- TaOBr3 (No. 139): r2SCAN meta-GGA net magnetization 0.0 μB/atom
- cobalt titanium oxide (CoTiO3) (No. 161): r2SCAN meta-GGA maximum on-site magnetic moment 2.49 Bohr magnetons, saturation magnetisation μ_0M_s 0.00 T, energy of the lowest non-ferromagnetic order relative to the ferromagnetic state -15 meV per magnetic atom; vs experimental value: CoTiO3 (ilmenite, R-3): ordered moment 3.08 μB (for Co, 1.5 K, neutron powder diffraction)
- Cs4Hg3Zn3Si2Se12 (No. 15): r2SCAN meta-GGA net magnetization 0.0 μB/atom
- La-Ag-Cd compound LaAg4Cd7 (No. 82): r2SCAN meta-GGA net magnetization 0.0 μB/atom
- TlSbO2 (No. 13): r2SCAN meta-GGA calculated energy gap 1.7 eV
- Sc3BSb (No. 221): r2SCAN meta-GGA net magnetization 0.0 μB/atom
- platinum tin oxide (PtSnO4) (No. 10), temperature: 300: r2SCAN meta-GGA c-axis lattice thermal conductivity at 300 K from the Boltzmann transport equation with r2SCAN 21.60 W m-1 K-1
- gamma′-V2O5, wavelength: 248, thickness: 2000, diameter: 80, bias: 5, gap: HSE06, bands: semilocal: HSE06, without spin-orbit coupling calculated photodiode band gap 3.01 eV